{"compound": "AsO₅Ta", "space_group": "P4/n", "method": "PBEsol", "heat of formation [eV atom⁻¹]": -2.06}
{"compound": "Pt₃Au/Ir(111) (ε = +2%, T = 120 °C)", "method": "RPBE energies in a Boltzmann average over cells with 0 to 3 CO", "degree of surface coverage by CO [ML]": 0.25}
{"compound": "BrLaTe", "space_group": "Pmmn", "method": "TASK", "computed offset of the lowest direct gap above the band gap from the TASK meta-GGA [eV]": 0.29}
{"compound": "Si grown at 900 °C and doped with Ga to 10^18 cm⁻³", "method": "VASP (PBEsol with hybrid band edges)", "remark": "an upper limit", "compensating charge density (log10 of the value in cm⁻³)": 12}
{"compound": "vaesite (NiS₂)", "method": "PBE", "volume [Å³ per atom]": 14.8, "measured": "volume = 15.24 Å³/atom (135 K, diffraction)"}
{"compound": "TiNiPt2", "space_group": "I4/mmm", "method": "PBE", "net magnetization [Bohr magnetons per atom]": 0.00}
{"compound": "LiMgI3", "space_group": "R-3", "method": "r²SCAN+rVV10", "heat of formation [eV atom⁻¹]": -1.25}
{"compound": "copper rhodium chloride (Cu₃RhCl₆)", "space_group": "R3", "system": "hydrogen interstitial", "method": "r²SCAN, against HSE06's band edges", "position of the defect's donor level below E_CBM [eV]": 1.04, "EA − EV [eV]": 2.02, "deepest defect level measured from the nearest band edge [eV]": 1.04}